Calculated properties

| formula | space group | case | theory | remark | result | measured |
|---|---|---|---|---|---|---|
| MgCd3S2Se2 | Amm2 | -2.4% biaxial strain in the (010) plane | revPBE+D3(BJ) | - | hole effective mass m_h* harmonically averaged over directions 0.337 m0 | - |
| TiO2 | P3221 | +1.6% isotropic strain within the (0001) plane | DFT (PBEsol) | without LO-TO splitting | highest phonon wavenumber at q = 0 (without LO–TO splitting) 964 cm^-1 | unstrained TiO2 (rutile, P42/mnm): highest zone-centre phonon 826 cm⁻¹ (single crystal, B2g mode) |
| Ge2SiN4 | Pm | - | SevenNet-l3i5+D3(BJ) (machine-learned potential) | - | heat of formation -0.52 eV per atom | - |
| CeRu2Si2 | I4/mmm | -3% biaxial strain in the (100) plane | DFT (PBEsol) | - | volume per atom 16.0 Å3/atom | unstrained CeRu2Si2 (I4/mmm): volume 17.15 Å³/atom (diffraction) |
| Cr3Ta2CN4 | Amm2 | at the lattice parameters of Ta2Nb3CN4 | revPBE | - | near-Fermi-level density of states (DOS, window half-width ≈ 0.2 eV) 0.496 states/eV per atom; spin polarization near the Fermi level 44.26 %; maximum site-projected spin moment 1.632 μ_B | - |
| M'-type TaYO4 | - | - | DFT (LDA) | doubtful: it includes the strain energy of another functional's geometry | energy difference ΔE with respect to the P-4m2 phase -191.0 meV atom⁻¹ | - |
| IrTaS4 | Pmn21 | - | HSE06@PBE | doubtful: the step to a band edge, which was taken from another method's bands, may not hold here | calculated smallest direct gap 1.110 eV | - |
| Cr10Pr4Er5Ge10 | Immm | - | DFT (PBE) | - | heat of formation -0.35 eV per atom | - |